DFT results

According to DFT-PBEsol, Pb3ZrTi2O9 (Cm) (+1% biaxial strain in the (001) plane) has a longest Zr bond length in the first coordination shell of 2.312 Å and a (001) out-of-plane strain of -0.541 %. At the GFN1-xTB (tight binding) level, Co3NiSi8 (Cmmm) (-4.5% biaxial strain in the (001) plane) shows a V/N of 13.3 Å³/atom. At the PET-MAD-S 1.6 (machine-learned potential) level, NaCl-type lanthanum bismuthide shows a V/N of 36.8 Å³/atom. At the DFT-r2SCAN level, SrCaAsBr (Pmm2) (on the lattice of SrCaAsI) (remark: without LO-TO splitting) shows a maximum zone-center phonon frequency (no LO-TO splitting) of 219 cm-1. According to PET-OMAD-S (machine-learned potential), Sn2Ag3Li3 (Pmm2) (-2% equibiaxial strain in (001)) has a V/N of 16.8 Å³/atom. At the DFT-PBE level, a free-standing 2D crystal of CuCl2 (copper(II) chloride) (ε_biax = +1% in plane) (remark: doubtful) shows a density of states N(E) averaged over approximately EF ± 0.2 eV of 1.063 states/eV per atom. At the DFT-PBE level, FeAuCoGe2 (Pmma) shows a largest atomic spin magnetic moment of 2.210 Bohr magnetons. At the DFT (LDA) level, PbNi2BaSi (I4mm) shows a V/N of 20.3 Å³/atom. According to DFT-PBEsol, α-titanium monoxide has a V/N of 10.4 Å³/atom. Experimentally, it has a volume of 10.80 Å³/atom (diffraction). At the DFT-PBEsol level, HfS2 (hafnium disulfide) (Fm-3m) shows a theoretical density of 6.899 g/cc, a mean nearest-neighbour (NN) spacing of 2.667 Å, a cell length a of 6.158 Å and a Hf-site bond length averaged over the 8 nearest neighbours of 2.667 Å. As measured, HfS2 (hexagonal, P-3m1) has a density of 6.03 g/cm³ (theoretical density). According to DFT-r2SCAN, ordered AlP0.5As0.5 (P3m1) ((0001) biaxial strain, ε∥ = +1.5%, ε⊥ = 0) has a mean nearest-neighbour (NN) spacing of 2.417 Å, a shortest Al nearest-neighbour distance of 2.385 Å and a longest Al bond length in the first coordination shell of 2.469 Å. According to DFT-r2SCAN, InN (indium nitride) (uniaxial strain ε = +0.75% along [1-100]) (remark: doubtful: the gap is so narrow that the bands may be crossed or inverted) has a computed energy band gap of 0.06 eV. Experiment gives unstrained InN (P63mc) a band gap of 0.7 eV (approximate). According to DFT-PBEsol, NbV2N3 (P-6) has a V/N of 9.9 Å³/atom. According to HSE06@PBE, ordered RuGe0.5Si0.5 (P2_1) ((001) biaxial strain, ε∥ = +1.5%, ε⊥ = 0) (remark: doubtful: the step to a band edge, which was taken from another method's bands, may not hold here) has a computed minimum direct band gap of 0.299 eV. As measured, unstrained RuGe0.5Si0.5 (alloy, P213) has a band gap of 0.2 eV (electrical transport). According to DFT-PBE, MnCdTe2 (P4/mmm) (remark: not the ground state) has a density of states N(E) averaged over approximately EF ± 0.2 eV of 0.243 states/eV per atom, an average electron speed at the Fermi level of 5.655 10⁵ m/s, a spin polarisation of the electronic states near the Fermi level of 69.56 % and a largest atomic spin magnetic moment of 4.525 Bohr magnetons. According to vdW-DF, Ta2S5 (Cmmm) has a V/N of 25.8 Å³/atom. According to DFT-PBEsol, Zn3S2Se (P3m1) (+1.5% equibiaxial strain in (0001)) has a V/N of 20.6 Å³/atom. According to DFT-PBE, ScInN2 (P4/mmm) (remark: doubtful) has a directional harmonic mean hole mass ⟨1/mh*⟩⁻¹ of 0.534 m_e. According to DFT-r2SCAN, SnZr2CGe2 (I-4m2) (-4.5% biaxial strain in the (001) plane) has a (001) out-of-plane strain of 6.959 %. At the GLLB-SC level, Zn3Cd3S5Se (Cm) (+1% equibiaxial strain in (001)) shows a directional harmonic mean hole mass ⟨1/mh*⟩⁻¹ of 0.428 m_e. According to r2SCAN+SOC, ordered Hf0.125Ti0.875Si (Pm) (uniaxial strain ε = -2.4% along [100]) has a density of states N(E) averaged over approximately EF ± 0.4 eV of 0.352 states/eV per atom. At the DFT-PBE level, InTiN2 (C2/m) (uniaxial strain ε = -0.5% along [010]) shows a computed energy band gap of 0.00 eV. At the PET-OMat-S (machine-learned potential) level, Co2P (dicobalt phosphide) (Fm-3m) (+1.5% equibiaxial strain in (001)) shows a strain-induced change in total energy of 7.772 meV per atom and a ⟨σ∥⟩ (tension positive) of 7.113 GPa. At the HSE06@PBE level, AgLiCl2 (R-3m) shows a computed energy band gap of 4.28 eV. According to HSE06@PBE, Al3GaO6 (R-3) (+2% biaxial strain in the (0001) plane) has a computed energy band gap of 6.16 eV. Measurements on Al3GaO6 (alloy, R-3c) find a band gap of 7.88 eV (film, XPS energy-loss onset). At the DFT (LDA) level, InS (indium monosulfide) (Fm-3m) shows a V/N of 21.2 Å³/atom. In the lab, InS (Pnnm) shows a volume of 23.29 Å³/atom (diffraction). At the PBE+D3(BJ) level, ReSnS2Se2 (P3m1) (-2% equibiaxial strain in (0001)) shows a density of states N(E) averaged over approximately EF ± 0.4 eV of 0.565 states/eV per atom, a strain-induced change in total energy of 9.043 meV per atom and a ⟨σ∥⟩ (tension positive) of -2.838 GPa. At the LAK level, La4Y2O9 (C2/m) (+1% biaxial strain in the (001) plane) (remark: doubtful) shows a directional harmonic mean hole mass ⟨1/mh*⟩⁻¹ of 1.681 m_e. At the DFT-r2SCAN level, VZrCa2O6 (P-1) shows a largest atomic spin magnetic moment of 0.960 Bohr magnetons. According to DFT-PBE, Mg2SnGeN4 (Pc) has a shortest Sn nearest-neighbour distance of 2.058 Å and a longest Sn bond length in the first coordination shell of 2.100 Å. At the LAK level, Pt2NCl (P-4m2) (+1.6% biaxial strain in the (001) plane) shows a V/N of 16.8 Å³/atom. According to PW91, a free-standing 2D crystal of Sb2S3 (antimony trisulfide) has an IP of 6.16 eV.